First-principles data

Within PBE0@PBE, ordered ZnSe$_{0.5}$S$_{0.5}$ (P$\bar{4}$m2) ((001) biaxial strain, ε$_{∥}$ = +2%) is found to have a calculated largest spacing between adjacent energy levels near the Fermi level of 3.378 eV and a calculated E$_{LUMO}$ − E$_{HOMO}$ of 3.378 eV.
Within PET-OMat-S (machine-learned potential), MnFeNi2 (I-4m2) (remark: not the ground state) is found to have a cell volume per atom of 11.0 A^3/atom.
Within PBE+D4, bismuth oxyselenide (I4/mmm) (remark: doubtful: it includes the strain energy of another functional's geometry) is found to have a formation energy from the elements of -1.10 eV atom⁻¹. In the lab, Bi2O2Se (I4/mmm) shows a formation enthalpy of -437.7 kJ/mol (298 K, temperature dependence of measured decomposition pressure).
aluminum indium oxide (AlInO$_{3}$) (R32) was studied in GGA-PBE, where its calculated E$_{g}$ equals 2.58 eV.
Within LDA, a two-dimensional structure of 1T-hafnium(IV) selenide (1L) is found to have an energy of cleavage of 0.23 J/m².
Within GGA-PBEsol, the (001) surface plane of titanium niobium nitride (TiNbN$_{2}$) (I4$_{1}$/amd) (slab thickness = 10.7 Å) is found to have a DOS within ~0.2 eV of E$_{F}$ of 0.491 states/eV per atom.
The (010) surface of Cd2HgSTe2 (Imm2) (8.9 Å film) was studied in HSE06@PBE, where its E$_{vac}$ − E$_{CBM}$ equals 4.29 eV.
Within GGA-PBE, the (101) surface of RhCo2Pt3 (P4/mmm) (7.9 Å film) is found to have a DOS within ~0.2 eV of E$_{F}$ of 1.463 states/eV per atom, a spin polarization near E$_{F}$ of -36.17 % and a maximum spin magnetic moment on a single atom of 2.061 Bohr magnetons.
Within r²SCAN, zirconium titanium nitride (ZrTi$_{2}$N$_{3}$) (P$\bar{3}$m1) is found to have a DOS within ~0.4 eV of E$_{F}$ of 0.379 states/eV per atom.
Neutral $\mathrm{V_{N}}$ in a sheet of InB$_{2}$N$_{3}$ (24-atom supercell) was studied in PBE+D3(BJ), where its ionization energy equals 4.01 eV.
Within LDA, ordered WSi$_{0.5}$Ge$_{0.5}$ (Pmm2) is found to have a DOS within ~0.4 eV of E$_{F}$ of 0.366 states/eV per atom.
InAlPAs (P3m1) was studied in GFN1-xTB (tight binding), where its cell volume per atom equals 23.6 A^3/atom.
Neutral $\mathrm{Mg_{Al}}$ in aluminum gallium magnesium oxide (AlGaMgO$_{4}$) (R3m) (28-atom supercell, referenced to the pure elements) was studied in GGA-PBE (remark: doubtful: it includes the strain energy of another functional's geometry), where its defect formation enthalpy ΔH$_{f}$ equals 2.50 eV.
The (10-10) surface of wurtzite AlN (P63mc) (8.1 Å film) was studied in GGA-PBE, where its ionization energy equals 5.74 eV. Experiment gives AlN (P63mc) an ionisation energy of 9.5 eV (air-exposed epitaxial film, unchanged after sputter and anneal, synchrotron ARUPS).
Within HSE, the (11$\bar{2}$0) surface plane of gray arsenic (slab thickness = 17.1 Å) is found to have a calculated E$_{g}$ of 0.00 eV. When bulk As (amorphous) is measured, the band gap is 1.18 eV (300 K).
HfSeTe (P3m1) was studied in PBE+D3(BJ), where its cell volume per atom equals 26.4 A^3/atom.
The (100) surface plane of MnP-type platinum monogermanide (slab thickness = 5.8 Å) was studied in PET-OMat-S (machine-learned potential), where its surface energy equals 1.10 J/m².
Within PBE+D3(BJ), In$_{6}$Se$_{5}$S (Cm) is found to have a cell volume per atom of 28.8 A^3/atom.
PtAgCu$_{2}$ intermetallic (Pmm2) was studied in EAM (force field), where its K$_{0}$ equals 130 GPa.
The (100) surface plane of D022 TaGa$_{3}$ (slab thickness = 9.5 Å) was studied in r²SCAN (remark: doubtful: it includes the strain energy of another functional's geometry), where its surface energy equals 1.62 J/m².
ZnSiBi$_{2}$ (I$\bar{4}$2d) was studied in r²SCAN, where its density equals 6.941 g/cc, its average nearest-neighbor distance equals 2.705 Å, its length of lattice vector a equals 6.282 Å, its unit cell dimension c equals 12.40 Å and its average distance from Zn to its 4 nearest neighbors equals 2.714 Å.
Neutral $\mathrm{B_{i}}$ in Na$_{3}$BN$_{2}$ (P2$_{1}$/c) (24-atom supercell) was studied in revPBE, where its total spin moment m$_{s}$ of the cell equals 1 Bohr magnetons and its maximum spin magnetic moment on a single atom equals 0.102 Bohr magnetons.
Within GGA-PBEsol, neutral $\mathrm{V_{Si}}$ (site 2 of 4) in palladium nickel silicide (PdNi$_{3}$Si$_{4}$) (Pm) (32-atom supercell) is found to have a DOS within ~0.4 eV of E$_{F}$ of 0.286 states/eV per atom.
The (001) surface plane of altaite (lead monotelluride) (slab thickness = 6.4 Å) was studied in LAK, where its E$_{vac}$ − E$_{CBM}$ equals 2.82 eV. When PbTe (Fm-3m) is measured, the electron affinity is 4.6 eV (photoemission).
potassium gold tin germanide (KAu$_{4}$SnGe) (Ima2) was studied in GGA-PBE, where its cell volume per atom equals 23.7 A^3/atom.
The (110) surface of B2 FeCo (Pm-3m) (4.0 Å film) was studied in GGA-PBE, where its DOS within ~0.2 eV of E$_{F}$ equals 0.792 states/eV per atom, its spin polarization near E$_{F}$ equals -57.61 % and its maximum spin magnetic moment on a single atom equals 2.871 Bohr magnetons.
Within LDA (VWN), BiSbTe$_{3}$ (R3m) (remark: doubtful: the gap is so narrow that the bands may be crossed or inverted) is found to have a calculated direct gap E$_{g}$,dir of 0.046 eV.
The (010) surface plane of HfNbAl$_{6}$ intermetallic (C2/m) (slab thickness = 5.8 Å) was studied in r²SCAN, where its WF equals 4.37 eV.
The (11$\bar{2}$0) surface plane of ordered Ga$_{0.5}$Al$_{0.5}$N (P3m1) (slab thickness = 4.8 Å) was studied in LDA, where its E$_{vac}$ − E$_{CBM}$ equals 4.26 eV.
A two-dimensional structure of CdI2-type stannic selenide (2-layer-thick film) was studied in LDA, where its energy of cleavage equals 0.21 J/m².
Neutral $\mathrm{V_{Nb}}$ (next to 2 C and 2 O) in Nb$_{2}$CO$_{2}$Se (P2$_{1}$) (24-atom supercell, referenced to the pure elements) was studied in GGA-PBE (remark: doubtful: it includes the strain energy of another functional's geometry), where its defect formation enthalpy ΔH$_{f}$ equals 3.71 eV.
A (100)-oriented film of Ta$_{3}$Ga$_{2}$ intermetallic (~10 Å thick, outermost Ga replaced by Pb) was studied in GGA-PBE, where its WF equals 3.82 eV.